Computed values

As measured, GeSe (Pnma) at ambient pressure has a volume of 22.91 Å³/atom (diffraction). r2SCAN meta-GGA gives cubic germanium(II) selenide (at 1 GPa) a cell volume per atom of 21.8 Å3/atom. rev-vdW-DF2 predicts that W3MoSe8 in Pmm2 (+1.5% biaxial strain in the (010) plane) has a cell volume per atom of 21.1 Å3/atom. When Ni3TeO6 (R3) is measured, the volume is 10.34 Å³/atom (diffraction). r2SCAN meta-GGA gives rhombohedral trinickel tellurate (Ni₃TeO₆) in #146 (spins ferromagnetic) a cell volume per atom of 10.3 Å3/atom. MACE-MPA-0 (machine-learned potential) gives tetragonal TaZr₂GeO₈ in #115 a cell volume per atom of 11.2 Å3/atom. In the lab, LaIr5 (P6/mmm) shows a volume of 17.63 Å³/atom (diffraction). PET-OMat-S (machine-learned potential) gives hexagonal LaIr₅ in #191 a cell volume per atom of 18.1 Å3/atom. PET-OMat-S (machine-learned potential) predicts that Ga5SbAs4 in R3m has a cell volume per atom of 25.0 Å3/atom. DFT (PBEsol) gives trigonal Ce₂YO₃ in #164 a cell volume per atom of 14.4 Å3/atom. In experiments on CsCuCl3 (P6122) at ambient pressure, the volume is 26.94 Å³/atom (diffraction). DFT (PBE) gives high-temperature hexagonal CsCuCl3 in P63/mmc (at 2 GPa) a cell volume per atom of 25.4 Å3/atom. DFT (PBE) gives cubic AuAl in #221 a cell volume per atom of 16.7 Å3/atom. Experiment gives unstrained NaF (Fm-3m) a volume of 12.49 Å³/atom (341 K, diffraction). vdW-DF-cx predicts that rock-salt sodium fluoride (+1% uniaxial strain along [110]) has a cell volume per atom of 13.2 Å3/atom. SevenNet-0 (machine-learned potential) gives orthorhombic NiAuSn₈ in #21 a cell volume per atom of 24.8 Å3/atom. MACE-MPA-0 (machine-learned potential) predicts that Ga2BP3 in P3m1 has a cell volume per atom of 17.7 Å3/atom. DFT (PBE) predicts that tetragonal TaSbO₅ in #107 has a cell volume per atom of 19.0 Å3/atom. DFT (PBE) predicts that trigonal CdSc₂Si₂O₈ in #165 has a cell volume per atom of 14.6 Å3/atom. DFT (PBE) gives tetragonal Ba₂TiVO₆ in #123 a cell volume per atom of 12.7 Å3/atom. In experiments on CuCl2 (C2/m), the volume is 21.92 Å³/atom (diffraction). r2SCAN+rVV10 gives tolbachite (CuCl2) in C2/m a cell volume per atom of 21.0 Å3/atom. PET-OMAD-S (machine-learned potential) gives HfW3C2 in P63/mmc a cell volume per atom of 13.2 Å3/atom. Experimentally, SrZn2Sb2 (P-3m1) has a volume of 27.06 Å³/atom (diffraction). PET-OMat-S (machine-learned potential) predicts that SrZn2Sb2 in P-3m1 has a cell volume per atom of 28.0 Å3/atom. In the lab, MoO3 (Pnma) shows a volume of 12.69 Å³/atom (diffraction). DFT (PBEsol) predicts that cubic molybdic anhydride (MoO₃) in #221 (remark: doubtful: two programs disagree under PBEsol) has a cell volume per atom of 13.6 Å3/atom. DFT (PBEsol) predicts that rhombohedral HfZrCN in #160 has a cell volume per atom of 12.1 Å3/atom. MACE-MPA-0 (machine-learned potential) predicts that monoclinic Ge₁₅Si in #6 has a cell volume per atom of 23.3 Å3/atom. DFT (PBE) gives rhombohedral Mg₂TiGeO₆ in #146 a cell volume per atom of 10.3 Å3/atom. DFT (PBEsol) predicts that NaBi2 in Fd-3m has a cell volume per atom of 33.5 Å3/atom. DFT-LDA gives orthorhombic AlP₃N₄ in #25 a cell volume per atom of 11.1 Å3/atom.